## cubic BaSnO3 (space group Pm-3m), +3% biaxial strain in the (111) plane
rigid-ion Morse (force field) results
volume: 14.6 Å³ per atom
observed: unstrained BaSnO3 (Pm-3m): volume 13.87 Å³/atom (diffraction)

## HfZrCN (space group P-6m2, #187), (0001) biaxial strain, ε = -1%
AM05 results
volume: 11.9 Å³ per atom

## Ta2VMoP4 (space group Pm, #6), +1% axial strain in the [010] direction
GGA-PBE results
volume: 15.3 Å³ per atom

## AuZr2 (space group I4/mmm, #139)
GGA-PBE results
volume: 21.3 Å³ per atom
observed: volume 20.52 Å³/atom (diffraction)

## PSbO4 (space group Cmmm)
LDA results
volume: 10.8 Å³ per atom

## w-boron nitride, +1% axial strain in the [0001] direction
PBE+D3(BJ) results
volume: 5.9 Å³ per atom
observed: unstrained BN (F-43m): volume 5.91 Å³/atom (diffraction)

## ZrMoGeSi3 (space group Amm2, #38), -0.75% axial strain in the [100] direction
GGA-PBEsol results
volume: 15.0 Å³ per atom

## ThTi2O6 (space group C2/c)
PET-MAD-S 1.6 (machine-learned potential) results
volume: 12.1 Å³ per atom
observed: volume 12.11 Å³/atom (diffraction)

## rock-salt CaO (space group Fm-3m)
LDA results
volume: 13.1 Å³ per atom
observed: volume 13.94 Å³/atom (298 K, diffraction)

## vacancy-ordered double perovskite cesium tin(IV) chloride
r²SCAN results
volume: 31.8 Å³ per atom
observed: volume 30.77 Å³/atom (diffraction)

## HfGeSi2O8 (space group P1, #1)
GGA-PBE results
volume: 10.3 Å³ per atom

## Hf2RuNi (space group P4/mmm, #123)
PET-OMat-S (machine-learned potential) results
volume: 16.6 Å³ per atom

## ordered Ta0.5Nb0.5Bi (space group Cm, #8)
WC results
volume: 22.8 Å³ per atom

## η2-AlCu (space group C2/m), +0.8% uniaxial strain along [100]
GGA-PBEsol results
volume: 13.8 Å³ per atom
observed: unstrained AlCu (C2/m): volume 14.03 Å³/atom (diffraction)

## Pt3Cu (space group P-6m2, #187)
EAM (force field) results
volume: 14.0 Å³ per atom

## Cd2ZnTe3 (space group Cm, #8), ordered variant in Imm2
GGA-PBEsol results
volume: 31.9 Å³ per atom

## Nb2VCN2 (space group I4mm, #107)
SevenNet-l3i5 (machine-learned potential) results
volume: 10.5 Å³ per atom

## LaLuO3 (space group P3m1)
GGA-PBE results
volume: 14.9 Å³ per atom

## La5Si5I3 (space group C2/m, #12)
PET-OMat-S (machine-learned potential) results
volume: 29.5 Å³ per atom

## RuNiCo2 (space group R3m, #160)
GGA-PBE results
volume: 11.8 Å³ per atom

## ZrO2 (space group P42/nmc), -3% biaxial strain in the (001) plane
r²SCAN+SOC results
volume: 10.8 Å³ per atom
observed: unstrained ZrO2 (P42/nmc): volume 11.13 Å³/atom (diffraction)

## Y2Sc5N7 (space group R-3m, #166)
PET-OMAD-S (machine-learned potential) results
volume: 12.0 Å³ per atom

## TaSi3C4 (space group Cm, #8), (100) biaxial strain, ε = +1.5%
GGA-PBE results
volume: 11.0 Å³ per atom

## MgAg (space group Pm-3m, #221)
vdW-DF-cx results
volume: 18.0 Å³ per atom
observed: volume 18.00 Å³/atom (diffraction)